compound	symmetry	functional	result	experiment
Sc2Rh5SnGe2	P4/mbm, #127	r²SCAN	unscreened plasma frequency 3.80 eV; rms band velocity at the Fermi level 4.58 ×10⁵ m/s; product of resistivity and mean free path 18.7 ×10⁻¹⁶ Ω m²; plasma frequency along the direction where it is lowest 1.89 eV; largest intraband plasma frequency 6.03 eV; best-axis ρλ 7.87 ×10⁻¹⁶ Ω m²	-
Mg2Rh5GaSi2	P4/mbm	r²SCAN	unscreened plasma frequency 3.19 eV; rms band velocity at the Fermi level 4.33 ×10⁵ m/s; product of resistivity and mean free path 23.6 ×10⁻¹⁶ Ω m²; plasma frequency along the direction where it is lowest 2.08 eV; largest intraband plasma frequency 4.68 eV; best-axis ρλ 11.4 ×10⁻¹⁶ Ω m²	-
Ta2Se2S	P2_1/m, #11	r²SCAN	unscreened plasma frequency 2.01 eV; rms band velocity at the Fermi level 3.02 ×10⁵ m/s; product of resistivity and mean free path 40.4 ×10⁻¹⁶ Ω m²; plasma frequency along the direction where it is lowest 1.16 eV; largest intraband plasma frequency 2.73 eV; best-axis ρλ 24.5 ×10⁻¹⁶ Ω m²	-
NbSe2	R-3m, #166	r2SCAN+rVV10	unscreened plasma frequency 4.06 eV; rms band velocity at the Fermi level 4.72 ×10⁵ m/s; product of resistivity and mean free path 15.1 ×10⁻¹⁶ Ω m²; plasma frequency along the direction where it is lowest 1.75 eV; largest intraband plasma frequency 4.81 eV; best-axis ρλ 11.1 ×10⁻¹⁶ Ω m²	NbSe2 (P63/mmc): plasma energy = 2.71 eV (in the basal plane, from the integrated optical conductivity, on a single crystal)
Rh4IrPt7	P-3m1, #164	r²SCAN	unscreened plasma frequency 7.00 eV; rms band velocity at the Fermi level 4.05 ×10⁵ m/s; product of resistivity and mean free path 4.63 ×10⁻¹⁶ Ω m²; plasma frequency along the direction where it is lowest 6.17 eV; largest intraband plasma frequency 7.38 eV; best-axis ρλ 4.10 ×10⁻¹⁶ Ω m²	-
VPd6Sn	P4/mmm	r²SCAN	unscreened plasma frequency 2.69 eV; rms band velocity at the Fermi level 3.31 ×10⁵ m/s; product of resistivity and mean free path 25.4 ×10⁻¹⁶ Ω m²; plasma frequency along the direction where it is lowest 2.07 eV; largest intraband plasma frequency 2.94 eV; best-axis ρλ 22.1 ×10⁻¹⁶ Ω m²	-
UOTe	P4/nmm	r²SCAN	unscreened plasma frequency 0.95 eV; rms band velocity at the Fermi level 1.86 ×10⁵ m/s; product of resistivity and mean free path 114 ×10⁻¹⁶ Ω m²; plasma frequency along the direction where it is lowest 0.71 eV; largest intraband plasma frequency 1.04 eV; best-axis ρλ 93.0 ×10⁻¹⁶ Ω m²	-
Ca2NbPt4Ge3	P-4m2, #115	r²SCAN	unscreened plasma frequency 2.45 eV; rms band velocity at the Fermi level 2.45 ×10⁵ m/s; product of resistivity and mean free path 22.3 ×10⁻¹⁶ Ω m²; plasma frequency along the direction where it is lowest 2.20 eV; largest intraband plasma frequency 2.56 eV; best-axis ρλ 20.2 ×10⁻¹⁶ Ω m²	-
ZrPtAuIn	F-43m, #216	r²SCAN	unscreened plasma frequency 5.30 eV; rms band velocity at the Fermi level 6.84 ×10⁵ m/s; product of resistivity and mean free path 12.5 ×10⁻¹⁶ Ω m²	-
Mg3Rh4Ge	P4/mmm, #123	r²SCAN	unscreened plasma frequency 5.69 eV; rms band velocity at the Fermi level 7.59 ×10⁵ m/s; product of resistivity and mean free path 12.1 ×10⁻¹⁶ Ω m²; plasma frequency along the direction where it is lowest 5.20 eV; largest intraband plasma frequency 5.92 eV; best-axis ρλ 11.1 ×10⁻¹⁶ Ω m²	-
CaNiGe2Si	I4mm, #107	r²SCAN	unscreened plasma frequency 5.06 eV; rms band velocity at the Fermi level 7.21 ×10⁵ m/s; product of resistivity and mean free path 14.9 ×10⁻¹⁶ Ω m²; plasma frequency along the direction where it is lowest 4.48 eV; largest intraband plasma frequency 5.32 eV; best-axis ρλ 14.0 ×10⁻¹⁶ Ω m²	-
Sr2MgIr4Ge3	P-4m2	r²SCAN	unscreened plasma frequency 3.57 eV; rms band velocity at the Fermi level 5.18 ×10⁵ m/s; product of resistivity and mean free path 20.3 ×10⁻¹⁶ Ω m²; plasma frequency along the direction where it is lowest 3.40 eV; largest intraband plasma frequency 3.65 eV; best-axis ρλ 19.0 ×10⁻¹⁶ Ω m²	-
Sc8As3PS3	R-3m, #166	r²SCAN	unscreened plasma frequency 2.87 eV; rms band velocity at the Fermi level 3.60 ×10⁵ m/s; product of resistivity and mean free path 23.9 ×10⁻¹⁶ Ω m²; plasma frequency along the direction where it is lowest 2.80 eV; largest intraband plasma frequency 2.91 eV; best-axis ρλ 22.8 ×10⁻¹⁶ Ω m²	-
ZrTiPd6	P4/mmm, #123	r²SCAN	unscreened plasma frequency 2.35 eV; rms band velocity at the Fermi level 3.84 ×10⁵ m/s; product of resistivity and mean free path 42.0 ×10⁻¹⁶ Ω m²; plasma frequency along the direction where it is lowest 2.01 eV; largest intraband plasma frequency 2.51 eV; best-axis ρλ 35.1 ×10⁻¹⁶ Ω m²	-
NdRuSi	P4/nmm, #129	r²SCAN	unscreened plasma frequency 3.50 eV; rms band velocity at the Fermi level 3.74 ×10⁵ m/s; product of resistivity and mean free path 16.0 ×10⁻¹⁶ Ω m²; plasma frequency along the direction where it is lowest 3.28 eV; largest intraband plasma frequency 3.90 eV; best-axis ρλ 13.2 ×10⁻¹⁶ Ω m²	-
Pd3In2S2	R-3m, #166	r²SCAN	unscreened plasma frequency 2.51 eV; rms band velocity at the Fermi level 3.31 ×10⁵ m/s; product of resistivity and mean free path 31.2 ×10⁻¹⁶ Ω m²; plasma frequency along the direction where it is lowest 2.11 eV; largest intraband plasma frequency 2.70 eV; best-axis ρλ 27.7 ×10⁻¹⁶ Ω m²	-
HfCd2In	P4/mmm, #123	r²SCAN	unscreened plasma frequency 4.73 eV; rms band velocity at the Fermi level 7.54 ×10⁵ m/s; product of resistivity and mean free path 17.7 ×10⁻¹⁶ Ω m²; plasma frequency along the direction where it is lowest 4.36 eV; largest intraband plasma frequency 4.91 eV; best-axis ρλ 16.5 ×10⁻¹⁶ Ω m²	-
Y8PSe3S4	R-3m	r²SCAN	unscreened plasma frequency 3.79 eV; rms band velocity at the Fermi level 5.54 ×10⁵ m/s; product of resistivity and mean free path 21.0 ×10⁻¹⁶ Ω m²; plasma frequency along the direction where it is lowest 3.58 eV; largest intraband plasma frequency 3.89 eV; best-axis ρλ 19.9 ×10⁻¹⁶ Ω m²	-
Th5PSe4	I4/mmm, #139	r2SCAN+rVV10	unscreened plasma frequency 5.01 eV; rms band velocity at the Fermi level 6.14 ×10⁵ m/s; product of resistivity and mean free path 12.7 ×10⁻¹⁶ Ω m²; plasma frequency along the direction where it is lowest 4.85 eV; largest intraband plasma frequency 5.09 eV; best-axis ρλ 12.1 ×10⁻¹⁶ Ω m²	-
Pd8AuGe2	Immm	r²SCAN	unscreened plasma frequency 4.36 eV; rms band velocity at the Fermi level 5.27 ×10⁵ m/s; product of resistivity and mean free path 15.2 ×10⁻¹⁶ Ω m²; plasma frequency along the direction where it is lowest 3.96 eV; largest intraband plasma frequency 4.87 eV; best-axis ρλ 13.6 ×10⁻¹⁶ Ω m²	-
U5Mo10B24	Pmmn, #59	r²SCAN	unscreened plasma frequency 1.05 eV; rms band velocity at the Fermi level 1.10 ×10⁵ m/s; product of resistivity and mean free path 58.2 ×10⁻¹⁶ Ω m²; plasma frequency along the direction where it is lowest 0.66 eV; largest intraband plasma frequency 1.48 eV; best-axis ρλ 33.9 ×10⁻¹⁶ Ω m²	-
Ca3InGa2	P4/mmm, #123	r²SCAN	unscreened plasma frequency 6.11 eV; rms band velocity at the Fermi level 9.31 ×10⁵ m/s; product of resistivity and mean free path 12.5 ×10⁻¹⁶ Ω m²; plasma frequency along the direction where it is lowest 6.05 eV; largest intraband plasma frequency 6.23 eV; best-axis ρλ 12.3 ×10⁻¹⁶ Ω m²	-
SrRhC2	P4_1, #76	r²SCAN	unscreened plasma frequency 2.68 eV; rms band velocity at the Fermi level 3.63 ×10⁵ m/s; product of resistivity and mean free path 26.3 ×10⁻¹⁶ Ω m²; plasma frequency along the direction where it is lowest 2.15 eV; largest intraband plasma frequency 3.50 eV; best-axis ρλ 16.9 ×10⁻¹⁶ Ω m²	-
TiPd4Cu5	P-1, #2	r²SCAN	unscreened plasma frequency 3.70 eV; rms band velocity at the Fermi level 4.06 ×10⁵ m/s; product of resistivity and mean free path 16.0 ×10⁻¹⁶ Ω m²; plasma frequency along the direction where it is lowest 2.85 eV; largest intraband plasma frequency 4.51 eV; best-axis ρλ 11.3 ×10⁻¹⁶ Ω m²	-